Simulation summary

Task: estimate the rVV10 result for TeSe in C2, monoclinic.
Answer: formation enthalpy -0.02 eV atom⁻¹

Q: What does DFT (LDA) give for a sheet of WS2 in P63/mmc (1 layer) (remark: doubtful: it includes the strain energy of another functional's geometry)?
A: The formation enthalpy is -0.99 eV atom⁻¹.

Task: estimate the MACE-MPA-0 (machine-learned potential) result for calcium zirconium oxide in P3m1, trigonal.
Answer: formation enthalpy -3.26 eV atom⁻¹
Measurements on CaZrO3 (Pnma) find a formation enthalpy of -1765.2 kJ/mol (298 K).

Q: What does PET-MAD-S 1.6 (machine-learned potential) give for a 2D form of Janus SnSSe (1 layer thick) (remark: doubtful: it includes the strain energy of another functional's geometry)?
A: The formation enthalpy is -0.43 eV atom⁻¹.

Q: What does DFT (PBE) give for CsNa2BO3 in Pmmn, orthorhombic?
A: The formation enthalpy is -1.95 eV atom⁻¹.

Q: What does DFT (PBE) give for Pt2SSe2Te in P3m1, trigonal (remark: doubtful: it includes the strain energy of another functional's geometry)?
A: The formation enthalpy is -0.33 eV atom⁻¹.

Task: estimate the MACE-MPA-0+D3(BJ) (machine-learned potential) result for a 2D form of Sb2STe2 in R3m, rhombohedral (1 layer thick).
Answer: formation enthalpy -0.09 eV atom⁻¹

Task: estimate the DFT (PBE) result for Rb4AlGa3O8 in P-4m2 (remark: doubtful: it includes the strain energy of another functional's geometry).
Answer: formation enthalpy -1.87 eV atom⁻¹

Task: estimate the DFT (PBEsol) result for Ge2SeTe in P21/m, monoclinic (remark: doubtful: it includes the strain energy of another functional's geometry).
Answer: formation enthalpy -0.12 eV atom⁻¹

Q: What does PW91 give for SiSn in Cm, monoclinic?
A: The formation enthalpy is 0.15 eV atom⁻¹.

Task: estimate the rev-vdW-DF2 result for LiFeI4 in C2/m.
Answer: formation enthalpy -0.75 eV atom⁻¹

Q: What does DFT (r2SCAN) give for TiMo3N4 in P63/mmc, hexagonal (remark: doubtful: it includes the strain energy of another functional's geometry)?
A: The formation enthalpy is -0.82 eV atom⁻¹.

Task: estimate the PET-OMat-S (machine-learned potential) result for NbMn2Al in Fm-3m, cubic.
Answer: formation enthalpy -0.28 eV atom⁻¹

Task: estimate the DFT (PBE) result for Ni3Fe in I4/mmm, tetragonal.
Answer: formation enthalpy -0.07 eV atom⁻¹

Task: estimate the DFT (LDA) result for 1T'-molybdenum ditelluride (remark: doubtful: it includes the strain energy of another functional's geometry).
Answer: formation enthalpy -0.27 eV atom⁻¹
When MoTe2 (P21/m) is measured, the formation enthalpy is -84 kJ/mol (powder, 298.15 K, quoted from O'Hare and Hope).

Task: estimate the DFT (r2SCAN) result for cubic CsO4Cl (remark: doubtful).
Answer: formation enthalpy -0.74 eV atom⁻¹
Measurements on CsO4Cl (H0_2, Pnma) find a formation enthalpy of -434.4 kJ/mol (298.15 K).